dellaite (Ca6Si3O11(OH)2): theory against experiment

Volume. Calculations give 12.39 Å³/atom with r2SCAN. Measurements give 12.45 Å³/atom (diffraction).

Density. Calculations give 2.99 g/cm³ with r2SCAN. Experiment gives 2.975 g/cm³ (dellaite, calculated from cell, X-ray).